First-principles data

potassium nitrite (space group C2, monoclinic) / DFT-HSE06 / volume 18.9 Å³ per atom [measured: KNO2 (Cm): volume 18.41 Å³/atom (diffraction)]
HfCu4Al3 (space group P4/mmm), on the lattice of HfIr4Al3 / DFT-HSE06 / calculated band gap Eg 0.00 eV
InAl2SbAs2 (space group P3m1, trigonal) / DFT (LDA) / compression modulus 63 GPa
cobalt gallium selenide CoGa2Se4 (space group I-42m, tetragonal), (001)-plane biaxial strain: -0.75% / HISS / volume 23.7 Å³ per atom
Ga4N3Sb (space group Pm, monoclinic) / DFT-r2SCAN / density 5.752 g/cm3 / average nearest-neighbor distance 2.003 angstrom / lattice parameter a 5.267 angstrom / unit cell dimension b 3.267 angstrom / c-axis length 7.428 angstrom / ∠(a, c) of the conventional cell 91.30 degrees
Li3Ag2AuAt6 (space group P31m, trigonal) / AM05 (remark: doubtful: it includes the strain energy of another functional's geometry) / formation energy referenced to the P3m1 phases of LiAgAt2 and LiAuAt2 2.354 meV per atom
Ga2BP3 (space group Imm2) / DFT-PBEsol / directional harmonic mean hole mass ⟨1/mh*⟩⁻¹ 0.240 mₑ / polycrystalline shear modulus in the Voigt-Reuss-Hill approximation 71.42 GPa / E_VRH 174.4 GPa / Poisson's ratio (Voigt–Reuss–Hill average) 0.221 / HV (empirical estimate) 10.79 GPa
zirconium tantalum aluminum carbide ZrTaAlC (space group P-6m2, hexagonal) / MACE-MPA-0 (machine-learned potential) / polycrystalline shear modulus in the Voigt-Reuss-Hill approximation 87.63 GPa / E_VRH 219.8 GPa / elastic modulus C11 272.0 GPa / elastic modulus C12 96.57 GPa / elastic modulus C13 90.08 GPa / elastic modulus C33 247.1 GPa
Y3Ag4InO8 (space group R-3m) / DFT-PBEsol / compression modulus 117 GPa
ordered BeHg0.5Zn0.5Se2 (space group P3m1, trigonal) / DFT-r2SCAN / directional harmonic mean hole mass ⟨1/mh*⟩⁻¹ 0.379 mₑ
ordered Al0.75Ga0.25Te (space group Pm-3m, cubic) / DFT-HSE06 / compression modulus 56 GPa
barium strontium telluride Ba2SrTe3 (space group P-3m1, trigonal) / SCAN (remark: doubtful: it includes the strain energy of another functional's geometry) / enthalpy of formation -2.00 eV per atom